hafnium zirconium niobium nitride (HfZrNb<sub>2</sub>N<sub>4</sub>) (space group Pmm2), -1% biaxial strain parallel to (001) by r2SCAN meta-GGA → volume 11.1 Å³ per atom
ordered In<sub>0.5</sub>Ga<sub>0.5</sub>Se (space group I222), -2% biaxial strain parallel to (001) by PET-MAD-S 1.6 (machine-learned potential) → volume 25.5 Å³ per atom
ordered GaP<sub>0.5</sub>As<sub>0.5</sub> (space group P3m1) by GFN1-xTB (tight binding) → volume 23.2 Å³ per atom
2H-WSSe (space group P63mc), at 1 GPa by GFN1-xTB (tight binding) → volume 17.5 Å³ per atom
IrCo5 (space group Amm2), +1% biaxial strain in the (100) plane by DFT (PBE) → volume 11.7 Å³ per atom
zinc-blende HfC (space group F-43m) by rev-vdW-DF2 → volume 15.8 Å³ per atom
TaMn3Zn4 (space group Cmmm), +1.5% biaxial strain in the (100) plane by DFT (PBEsol) → volume 13.5 Å³ per atom
delta′-dititanium nitride by DFT (PBEsol) → volume 12.3 Å³ per atom [experiment: volume = 12.58 Å³/atom (diffraction)]